Formula  Space group  Theory  Shear modulus [GPa]  E [GPa]  experiment
W12Po2Se11S11  P3  r2SCAN+D4  35  85  -
Na2InGaGe4N8  Pc  r2SCAN+rVV10  77  199  -
AgTaF8  Cmcm  r2SCAN+rVV10  18  46  -
antiperovskite Ni3CdN  -  r2SCAN meta-GGA  74  198  -
Zr2CO  Fd-3m  r2SCAN meta-GGA  125  313  -
Bi3InO6  R-3  r2SCAN+rVV10  32  85  -
RbDyTe2  R-3m  r2SCAN+rVV10  20  49  -
Nb12SnSi5C6  P-62m  r2SCAN meta-GGA  107  273  -
NaCr2Te4  R-3m  r2SCAN+rVV10  17  44  -
Mn4MoN5  R3m  r2SCAN meta-GGA  99  258  -
ZnGa2GeN4  I-4  r2SCAN meta-GGA  108  274  -
Cs3Sc8Zr4O8N8  R-3m  r2SCAN+rVV10  37  102  -
La5CSb3  P63/mcm  r2SCAN meta-GGA  33  83  -
Ca2OSe  Pmmm  r2SCAN meta-GGA  45  111  -
ScHf2N  P-3m1  r2SCAN meta-GGA  81  203  -
Sc2Zr3GeS10  C2/m  r2SCAN meta-GGA  29  70  -
MnGa3  P42/mnm  r2SCAN meta-GGA  58  140  -
CoNi12Ga2Sb  I4/mmm  r2SCAN meta-GGA  86  225  -
Magnéli phase Ti6O11  P-1  r2SCAN+U  90  234  -
Cr5O12  P2_13  r2SCAN+U  42  106  -
NiGaGe  R-3m  GGA-PBEsol  39  107  -
Fe3Ir13  Amm2  r2SCAN meta-GGA  183  461  -
Fe2Co4Pt9Al  P4/mmm  r2SCAN meta-GGA  96  251  -
CaCo7Al16O32  P-43m  r2SCAN+U  90  236  -
Sr4GeTe2  I-42d  r2SCAN meta-GGA  19  48  -
monostrontium ruthenate  P321  r2SCAN meta-GGA  38  101  SrRuO3 (Pnma): shear modulus = 60.1 GPa (sound velocities), Young's modulus = 161 GPa (sound velocities)
Li4Ba2Cu11  P-3m1  r2SCAN+rVV10  14  36  -
La3InHf5Se3S10  Fmm2  r2SCAN meta-GGA  21  55  -
BaZrN2  P4/nmm  r2SCAN meta-GGA  42  113  -
KAg23Ni7InF48  P1  r2SCAN+U  13  38  -
AlHfTaO6  P4_2nm  r2SCAN meta-GGA  123  313  -
AgInSi2O6  C2/c  r2SCAN meta-GGA  50  131  -